According to HISS, ordered Ba0.5Ca0.5LiP in #164 has a mean atomic volume of 22 A^3/atom.

At the DFT-r2SCAN level, LuSi in #63 (on the lattice of ScSi) shows an average nearest-neighbor distance ⟨d_NN⟩ of 2.588 Å and an avg. NN distance at the Lu site (7 neighbors) of 2.827 Å.

At the PET-OMat-S (machine-learned potential) level, PbSi5C6 in #115 shows a bulk modulus of 181 GPa.

According to DFT-PBEsol, VNiC in #189 (on the lattice of TiNiC) has a density of states N(E) averaged over approximately E_F ± 0.2 eV of 0.895 states/eV per atom, a spin polarisation in the vicinity of the Fermi level of 10.39 % and a highest spin magnetic moment among all atomic sites of 0.175 μ_B.

At the vdW-DF-cx level, Co2GeS4 in #121 (on the lattice of Mn2GeS4) shows a highest spin magnetic moment among all atomic sites of 1.558 μ_B.

According to DFT-r2SCAN, RbInSe in Cmcm (+1% uniaxial strain along [010]) has a mean atomic volume of 34 A^3/atom.

According to HSE06+D3(BJ), C2H3AgClN in #11 (at 6 GPa) has a lowest Γ-point phonon frequency excluding acoustic modes (imaginary reported as negative) of 40.23 1/cm.

According to WC, CaTe in #221 (at 1.5 GPa) (remark: doubtful: it includes the strain energy of another functional's geometry) has a relative enthalpy ΔH (vs. NiAs-type) of 254.9 meV/atom.

At the optB88-vdW level, WC-type HfS in #187 shows a mean atomic volume of 17 A^3/atom.

At the r²SCAN+D4 level, ordered Cs1.5Rb0.5CuP in #6 (-2.4% biaxial strain in the (100) plane) (remark: doubtful) shows a mean electronic dielectric constant ε_∞ of 6.150 and a n_avg (long-wavelength limit, mean over directions) of 2.480.

At the DFT-PBEsol level, VCrB in #46 shows a density of states N(E) averaged over approximately E_F ± 0.4 eV of 0.662 states/eV per atom and a highest Γ-point phonon frequency of the simulation cell of 663.8 1/cm.

At the DFT-PBEsol level, AcHgO6I in P312 (+1% biaxial strain in the (10-10) plane) shows a mean atomic volume of 16 A^3/atom.

According to DFT-r2SCAN, YNbO4 in #141 (+4.5% shear strain between [100] and [001]) has an average nearest-neighbor distance ⟨d_NN⟩ of 1.910 Å, a shortest center-to-vertex distance in the O coordination polyhedron of 1.826 Å and a longest O–neighbour distance in the first coordination sphere of 1.859 Å.

At the DFT-HSE06 level, HfVTi2N4 in #65 (remark: doubtful: the k-mesh, or the interpolation on it, may be too coarse) shows a density of states N(E) averaged over approximately E_F ± 0.2 eV of 0.349 states/eV per atom.

At the DFT-r2SCAN level, Al7P5As2 in #160 shows a mean atomic volume of 21 A^3/atom.

According to DFT-r2SCAN, TiIrGe in #216 has a density of states N(E) averaged over approximately E_F ± 0.2 eV of 1.425 states/eV per atom, a mean carrier speed at the Fermi energy of 2.346 10⁵ m/s, a Drude plasma energy ħω_p averaged over directions of 3.942 eV and a product of resistivity and electron mean free path, averaged over directions of 8.800 10⁻¹⁶ Ω m².

According to PBEsol+DMFT, TaIrRhZn in #119 has a long-time d-shell moment in the paramagnet (maximum over sites) of 0.000 μ_B, a highest instantaneous on-site magnetic moment of the d electrons of 1.188 μ_B and a quasiparticle mass enhancement of 1.029.

According to HISS, In3GaAl2Sb6 in Pmm2 has a mean atomic volume of 31 A^3/atom.

At the PET-OMat-S (machine-learned potential) level, Sn5Ge4C3 in #8 shows a ΔE_f of 0.5 eV atom⁻¹.

According to rVV10, TiMoSSe3 in P3m1 has a mean atomic volume of 21 A^3/atom.

According to DFT-r2SCAN, LiCu2Rh3S6 in R-3 has a conduction-band effective mass of 0.30 mₑ.

At the DFT-r2SCAN level, ordered TiSnTe0.5S1.5Se2 in #1 shows a mean atomic volume of 30 A^3/atom.

According to DFT-r2SCAN, KNaAu2Te2 in Amm2 (remark: without LO-TO splitting) has a maximum zone-center phonon frequency (no LO-TO splitting) of 191 1/cm.

At the DFT-r2SCAN level, ordered Mg0.5Zn0.5S in #122 (at 2 GPa) shows a relative volume change of -2.719 %.

At the DFT-r2SCAN level, ordered Ga0.25Al0.75P0.75As0.25 in #25 shows a computed direct band gap of 1.865 eV.

According to DFT-PBEsol, V2Fe in #164 (at 2.5 GPa) has a mean atomic volume of 12 A^3/atom.

At the HISS level, ScAlNAs in #160 (remark: doubtful) shows a computed band gap of 0.2 eV.

According to BEEF-vdW, Zr3O in #167 has a lowest Γ-point phonon frequency excluding acoustic modes (imaginary reported as negative) of 108.9 1/cm.

At the DFT-HSE06 level, HfTiMoNi in #216 shows a mean atomic volume of 16 A^3/atom.

At the DFT-HSE06 level, NaZnAs in #187 shows a computed direct band gap of 1.057 eV.

At the DFT-r2SCAN level, ScIn3O6 in Pmn21 shows a conduction-band effective mass of 0.24 mₑ.

At the DFT-r2SCAN level, NaMgSb in #129 shows a mean atomic volume of 27 A^3/atom. Experimentally, NaMgSb (P4/nmm) has a volume of 27.57 Å³/atom (diffraction).